DFT results

According to B3LYP, holmium orthophosphate [No. 141] has an elastic constant C33 of 376 GPa, an elastic constant C44 of 76.7 GPa and an elastic constant C66 of 21.4 GPa. According to SCAN, cubic potassium manganese trifluoride (remark: in its own antiferromagnetic order) has a net magnetic moment of 0.0 μB per atom. According to BEEF-vdW, manganese germanium diphosphide [No. 122] has a formation energy of -0.2 eV per atom. Experimentally, RbH2PO4 (Fdd2) has a volume of 13.04 Å³/atom (diffraction). At the MS2 level, tetragonal RDP shows a volume of 13 Å³ per atom. As measured, NiFe2O4 (Fd-3m) has a bulk modulus of 187.7 GPa (polycrystal, 298 K, adiabatic). At the HSE06+D3 level, inverse spinel NFO [No. 74] (remark: D3 may have made this false) shows a bulk modulus of 213 GPa. In experiments on Ga2O3 (C2/m), the smallest direct gap is 4.9 eV (β, ARPES). According to r2SCAN0, β-gallium(III) oxide [No. 12] has a calculated least direct gap of 5.58 eV. Experimentally, Sr2YNbO6 (P21/c) has a static permittivity of 32 (ceramic, microwave frequency). At the DFT (PBEsol) level, Sr2YNbO6 [P21/c] shows a static dielectric constant of 33. Measurements on Rh2Lu (Fd-3m) find a volume of 16.99 Å³/atom (diffraction). According to revPBE+D3, C15 Rh2Lu [No. 227] has a volume of 17 Å³ per atom.